Computed values

According to Tersoff (force field), hexagonal gallium(III) nitride (+3% biaxial strain in the (10-10) plane, other dimensions held) (remark: without LO-TO splitting) has a highest-frequency Γ mode without LO–TO splitting of 728 1/cm. In the lab, unstrained GaN (P63mc) shows a highest zone-centre phonon of 692 cm⁻¹ (300 K, inelastic x-ray scattering).
According to r2SCAN, orthorhombic CdNa2KH5 (Immm) (on the lattice of KNa2MgH5) (remark: without LO-TO splitting) has a highest-frequency Γ mode without LO–TO splitting of 1516 1/cm.
At the PBEsol level, Hf3TiC2N2 (Cmmm) (remark: without LO-TO splitting) shows a highest-frequency Γ mode without LO–TO splitting of 722 1/cm.
At the r2SCAN level, Al4PAs2Sb (R3m) (+2% uniaxial strain along [0001]) (remark: without LO-TO splitting) shows a highest-frequency Γ mode without LO–TO splitting of 420 1/cm.
At the HSE06 level, hexagonal Ag2Rb2SeTe (P-6m2) (-1% biaxial strain in the (10-10) plane) (remark: without LO-TO splitting) shows a highest-frequency Γ mode without LO–TO splitting of 157 1/cm.
At the r2SCAN level, monoclinic Ni10CoMn (C2/m) (remark: without LO-TO splitting) shows a highest-frequency Γ mode without LO–TO splitting of 309 1/cm.
According to N12, antiperovskite SnSr3O (Pm-3m) (+1.2% biaxial strain in the (001) plane) (remark: without LO-TO splitting) has a highest-frequency Γ mode without LO–TO splitting of 264 1/cm.
According to MACE-MPA-0 (machine-learned potential), triclinic Al5Ge3 (P1) (remark: without LO-TO splitting) has a highest-frequency Γ mode without LO–TO splitting of 326 1/cm.
At the PET-OMAD-S (machine-learned potential) level, A15 Nb3Pt (Pm-3n) (remark: without LO-TO splitting) shows a highest-frequency Γ mode without LO–TO splitting of 268 1/cm.
At the PBEsol level, orthorhombic MoV2O8 (Cmm2) (+1% uniaxial strain along [100]) (remark: without LO-TO splitting) shows a highest-frequency Γ mode without LO–TO splitting of 964 1/cm.
At the PBEsol+D3 level, chalcopyrite copper aluminum telluride (-2.4% biaxial strain in the (001) plane) (remark: without LO-TO splitting) shows a highest-frequency Γ mode without LO–TO splitting of 349 1/cm.
According to HSEsol, tetragonal NiCrV4 (P4/mmm) (remark: without LO-TO splitting) has a highest-frequency Γ mode without LO–TO splitting of 346 1/cm.
According to PBEsol, orthorhombic NbAsS (Immm) (on the lattice of NbPS) (remark: without LO-TO splitting) has a highest-frequency Γ mode without LO–TO splitting of 406 1/cm.
At the PBEsol level, cubic MoNb (Fd-3m) (remark: without LO-TO splitting) shows a highest-frequency Γ mode without LO–TO splitting of 259 1/cm.
According to PBEsol, orthorhombic TaSi3CGe3 (Pmm2) (remark: without LO-TO splitting) has a highest-frequency Γ mode without LO–TO splitting of 631 1/cm.
At the PBEsol level, rhombohedral thallium hexafluoroantimonate (R-3m) (+4.5% shear strain between [1-100] and [11-20]) (remark: without LO-TO splitting) shows a highest-frequency Γ mode without LO–TO splitting of 608 1/cm.
According to PBEsol, monoclinic GaAl3S4Se2 (Cm) (remark: without LO-TO splitting) has a highest-frequency Γ mode without LO–TO splitting of 485 1/cm.
According to PET-MAD-S 1.6 (machine-learned potential), rhombohedral RaLi4Sb2 (R-3m) (-1% biaxial strain in the (0001) plane) (remark: without LO-TO splitting) has a highest-frequency Γ mode without LO–TO splitting of 372 1/cm.
According to PBEsol, monoclinic Sr2GeS4 (P2_1/m) (remark: without LO-TO splitting) has a highest-frequency Γ mode without LO–TO splitting of 407 1/cm.
At the MACE-MPA-0 (machine-learned potential) level, trigonal Nb2InK3O8 (P-3m1) (remark: without LO-TO splitting) shows a highest-frequency Γ mode without LO–TO splitting of 854 1/cm.
According to MACE-MPA-0+D3(BJ) (machine-learned potential), Cu2SnS3 (Cc) (remark: without LO-TO splitting) has a highest-frequency Γ mode without LO–TO splitting of 349 1/cm.
According to r2SCAN, Ca4Zn (I4/mmm) (on the lattice of Sr4Zn) (remark: without LO-TO splitting) has a highest-frequency Γ mode without LO–TO splitting of 122 1/cm.
At the HSE06 level, tetragonal GaCo2Y3 (P4/mmm) (remark: without LO-TO splitting) shows a highest-frequency Γ mode without LO–TO splitting of 183 1/cm.
At the r2SCAN level, ScZn3InO6 (R3m) (at 8 GPa) (remark: without LO-TO splitting) shows a highest-frequency Γ mode without LO–TO splitting of 724 1/cm.